Computed values

PbNbS2 (space group P63/mmc) by r2SCAN, for the best-conducting or the mean polarisation => E_pl of the lowest plasmon mode (best-conducting or average polarization) 18.74 eV
RbNaTa2O6 (space group Pmm2) by DFT-PBEsol => ΔH_f -2.67 eV per atom
monoclinic silver platinum bromide Ag₂PtBr₆ (space group C2/m, no. 12) by r2SCAN+rVV10 => ΔH_f -0.38 eV per atom [experiment: Ag2PtBr6 (phase not stated): formation enthalpy -398 kJ/mol (single crystal, 298 K)]
monoclinic SrTi(PO₄)₂ (space group C2/c, no. 15) by an independent-particle absorption spectrum (r2SCAN, shifted to HSE06's gap) => Δn(589 nm) 0.079, n at 589 nm 1.82, computed optical absorption edge minus bandgap 0.05 eV
Sc3ZrN4 (space group Pm-3m) by DFT-r2SCAN => calculated density 5.09 g/cm^3, ΔE vs. competing phases -5 meV/atom, cohesive energy (E_coh) 6.78 eV per atom, Fermi-level density of states 0.13 per eV per atom
Ca2(CN2)I2 (space group C2/m) by rev-vdW-DF2 => magnetic moment 0.00 μB per atom
rhombohedral BaCa(CO₃)₂ (space group R3̄, no. 148) by DFT-PBEsol => atomic volume 14.0 Å³ per atom [experiment: BaCa(CO3)2 (P21): volume 13.45 Å³/atom (diffraction)]
rhombohedral magnesium zinc oxide MgZnO₂ (space group R3̄m, no. 166) by r2SCAN, averaged at 300 K => average effective mass of holes 3.004 m0
orthorhombic scandium rhodium silicide ScRhSi (space group Pnma, no. 62) by r2SCAN+rVV10, from the optical spectrum => intraband plasma energy ħω_p 2.67 eV
tetragonal BiAsO₄ (space group I4₁/amd, no. 141) by DFT-HSE06 => computed E_g (direct) 4.92 eV
rhombohedral CsAsF₆ (space group R3̄, no. 148) by DFT-r2SCAN => calculated density 3.94 g/cm^3, ΔE vs. competing phases -290 meV/atom, cohesive energy (E_coh) 3.77 eV per atom
TaNbCl8 (space group C2) by an optimally tuned hybrid (PBE-based) => optimally tuned short-range exact-exchange fraction 19.1 %, Wannier spread Ω of the orbital used for tuning 5.30 Å²
tetragonal Cs₄Te₂Cl₃ (space group I4/mmm, no. 139) by r2SCAN+rVV10 => ΔH_f -1.78 eV per atom
rhombohedral CsSnAsF₆ (space group R3m, no. 160) by G0W0 with spin-orbit coupling => computed energy band gap 7.36 eV
GeTeS (space group I212121) by DD-r2SCANH with spin-orbit coupling => energy by which the lowest direct gap exceeds the band gap with the DD-r2SCANH functional 0.01 eV
tetragonal Sr-Ag-In compound SrAg₅In (space group I4̄m2, no. 119) by DFT-r2SCAN => magnetic moment 0.00 μB per atom
monoclinic CsNaSb₂S₄ (space group P2/c, no. 13) by r2SCAN+rVV10 => bulk modulus K 21 GPa
CrB-type LaGa (space group Cmcm, no. 63) by r2SCAN+rVV10 => atomic volume 27.6 Å³ per atom
trigonal sodium barium bismuth fluoride NaBaBiF₆ (space group P3, no. 143) by at 0 K, r2SCAN => largest component of the clamped Pockels tensor 8.40 pm/V, clamped Pockels figure of merit n³r maximised over direction 36.2 pm/V, highest ratio of constant-strain n³r to relative permittivity along the field 2.66 pm/V
orthorhombic Mg-In-Ga compound Mg₂InGa (space group Pmmm, no. 47) by DFT-r2SCAN => magnetic moment 0.00 μB per atom
trigonal CdGa₂Ge₂Te₂Cl₂ (space group P3̄m1, no. 164) by r2SCAN+D4 => atomic volume 27.1 Å³ per atom
hexagonal sodium niobium telluride NaNbTe₂ (space group P6₃/mmc, no. 194) by PET-MAD => (∂P/∂T)_V at 300 K (MLIP) 1.83 MPa/K
CsTlCl2 (space group Pm) by DFT-HSE06 => computed E_g (direct) 4.02 eV
NbGaGe (space group Cmcm) by phonons alone in r2SCAN, at 300 K => electronic mean free path ℓ at T = 300 K calculated with r²SCAN 12.5 nm